First-principles data

B1 GaN, -1.5% biaxial strain in the (001) plane
functional: LDA
remark: without LO-TO splitting
highest zone-center phonon: 317 cm-1
experiment: unstrained GaN (F-43m): highest zone-centre phonon 552 cm⁻¹

AlInPAs in #160
functional: PBEsol+D3
remark: without LO-TO splitting
highest zone-center phonon: 428 cm-1

wurtzite GaAs in P63mc, -2.25% uniaxial strain along [11-20]
functional: revPBE
remark: without LO-TO splitting
highest zone-center phonon: 255 cm-1
experiment: GaAs (P63mc): highest zone-centre phonon 267 cm⁻¹ (nanostructure, Raman scattering at room temperature)

Ge2GaSbTe5 in R3m
functional: rev-vdW-DF2
remark: without LO-TO splitting
highest zone-center phonon: 187 cm-1

cubic SrTiO3 in Pm-3m, +1.6% uniaxial strain along [111], other dimensions held
functional: GGA-PBEsol
remark: without LO-TO splitting
highest zone-center phonon: 525 cm-1
experiment: unstrained SrTiO3 (cubic perovskite, Pm-3m): highest zone-centre phonon 546 cm⁻¹ (earlier experimental reports)

TiC in #225, on the lattice of HfC
functional: PET-OMat-S (machine-learned potential)
remark: without LO-TO splitting
highest zone-center phonon: 279 cm-1

Mo4Ti8CN3 in #164
functional: PET-OMAD-S (machine-learned potential)
remark: without LO-TO splitting
highest zone-center phonon: 655 cm-1

K2S3 in #62
functional: LDA
remark: without LO-TO splitting
highest zone-center phonon: 428 cm-1

TiSiO4 in #65, on the lattice of SnSiO4
functional: MACE-MPA-0 (machine-learned potential)
remark: without LO-TO splitting
highest zone-center phonon: 734 cm-1

CdPbS2 in P3m1
functional: PET-OMat-S (machine-learned potential)
remark: without LO-TO splitting
highest zone-center phonon: 261 cm-1

NbHfC2 in #123
functional: GGA-PBEsol
remark: without LO-TO splitting
highest zone-center phonon: 629 cm-1

delafossite InCuO2 in #166, -0.8% biaxial strain in the (11-20) plane
functional: GGA-PBEsol
remark: without LO-TO splitting
highest zone-center phonon: 669 cm-1
experiment: unstrained InCuO2 (3-layer polytype, R-3m): highest zone-centre phonon 678 cm⁻¹ (powder, Raman)

Ni6ZrHfB in #99
functional: SevenNet-0 (machine-learned potential)
remark: without LO-TO splitting
highest zone-center phonon: 599 cm-1

K2TiTeO6 in Amm2
functional: SevenNet-0 (machine-learned potential)
remark: without LO-TO splitting
highest zone-center phonon: 683 cm-1

Al5As4Sb in #119, +0.5% biaxial strain in the (001) plane
functional: GGA-PBEsol
remark: without LO-TO splitting
highest zone-center phonon: 370 cm-1

Cu2InGaO4 in C2/m, at 2.5 GPa
functional: GGA-PBEsol
remark: without LO-TO splitting
highest zone-center phonon: 694 cm-1

trigonal Te, -2.25% uniaxial strain along [11-20]
functional: GGA-PBE
remark: without LO-TO splitting
highest zone-center phonon: 129 cm-1
experiment: unstrained Te (P3221): highest zone-centre phonon 142 cm⁻¹ (Raman)

GaYN2 in #156
functional: LDA
remark: without LO-TO splitting
highest zone-center phonon: 647 cm-1

zinc-blende GaP in F-43m, +2.4% biaxial strain in the (001) plane, other dimensions held
functional: MACE-MPA-0 (machine-learned potential)
remark: without LO-TO splitting
highest zone-center phonon: 313 cm-1
experiment: unstrained GaP (F-43m): highest zone-centre phonon 366 cm⁻¹ (300 K, infrared reflectivity)

B19 PdTi in #51, +3% uniaxial strain along [010]
functional: r²SCAN
remark: without LO-TO splitting
highest zone-center phonon: 235 cm-1

R8 Si in #148, -1% biaxial strain in the (0001) plane
functional: r²SCAN
remark: without LO-TO splitting
highest zone-center phonon: 490 cm-1
experiment: unstrained Si (diamond cubic, Fd-3m): highest zone-centre phonon 520 cm⁻¹ (single crystal, micro-Raman)

CdPbTe2 in #156
functional: MACE-MPA-0 (machine-learned potential)
remark: without LO-TO splitting
highest zone-center phonon: 122 cm-1

LiF in #216
functional: LDA
remark: without LO-TO splitting
highest zone-center phonon: 482 cm-1
experiment: LiF (Fm-3m): highest zone-centre phonon 305.2 cm⁻¹

alpha-Zr2N2S
functional: PET-OMat-S+D3(BJ) (machine-learned potential)
remark: without LO-TO splitting
highest zone-center phonon: 590 cm-1

CaLiSb in #129, +3% biaxial strain in the (001) plane
functional: GGA-PBEsol
remark: without LO-TO splitting
highest zone-center phonon: 372 cm-1

Al2InSc2N5 in #166, +2% uniaxial strain along [0001], other dimensions held
functional: GGA-PBEsol
remark: without LO-TO splitting
highest zone-center phonon: 697 cm-1

Ga2PAs in #156, on the lattice of In2PAs
functional: r²SCAN+D4
remark: without LO-TO splitting
highest zone-center phonon: 291 cm-1

AuLa in #63, -0.5% biaxial strain in the (001) plane
functional: GGA-PBEsol
remark: without LO-TO splitting
highest zone-center phonon: 124 cm-1

TiNbBa2O6 in #123, +6.75% shear strain between [100] and [001]
functional: PET-OMat-S (machine-learned potential)
remark: without LO-TO splitting
highest zone-center phonon: 610 cm-1

Zn2MgCd3O6 in #157, +1% uniaxial strain along [11-20]
functional: MACE-MPA-0 (machine-learned potential)
remark: without LO-TO splitting
highest zone-center phonon: 520 cm-1

SiGe in #164
functional: PET-MAD-S 1.6 (machine-learned potential)
remark: without LO-TO splitting
highest zone-center phonon: 485 cm-1
experiment: Si0.5Ge0.5 (diamond-type random alloy, Fd-3m): highest zone-centre phonon 490 cm⁻¹ (film, 300 K, Raman scattering)

wurtzite MgTe, +3% biaxial strain in the (10-10) plane
functional: GGA-PBE
remark: without LO-TO splitting
highest zone-center phonon: 247 cm-1